DFT results

Calculations on orthorhombic Y2InGa (space group No. 38) with GGA-PBEsol yield a volume per atom of 25.2 Å³/atom. With OFR2, we obtain for RhAu (space group Fddd) a volume per atom of 15.4 Å³/atom. With MACE-MPA-0 (machine-learned potential), we obtain for La5YSc2O12 (space group P1) a volume per atom of 16.3 Å³/atom. With r²SCAN, we obtain for tetragonal SrWO4 a volume per atom of 14.8 Å³/atom. With SevenNet-l3i5 (machine-learned potential), we obtain for tetragonal YPbO2Cl (space group No. 107) a volume per atom of 20.8 Å³/atom. Calculations on monoclinic CsRbLi2BrCl3 (space group No. 8) with r²SCAN yield a volume per atom of 29.6 Å³/atom. With r²SCANh, we obtain for hexagonal SiSn (space group No. 186) ((0001)-plane biaxial strain: +2%) a volume per atom of 27.9 Å³/atom. With HSE, we obtain for ScAgGa (space group P-6m2) a volume per atom of 18.7 Å³/atom. Calculations on orthorhombic CaPb2F6 (space group No. 71) with r²SCAN yield a volume per atom of 16.0 Å³/atom. Calculations on monoclinic Sr3P2 (space group No. 12) with GGA-PBEsol yield a volume per atom of 31.5 Å³/atom. As measured, NbTe2 (C2/m) has a volume of 26.20 Å³/atom (diffraction). Calculations on 1T-NbTe2 (space group No. 164) with LDA yield a volume per atom of 24.8 Å³/atom. Calculations on ScZrRh2 (space group Fm-3m) with GGA-PBEsol yield a volume per atom of 16.8 Å³/atom.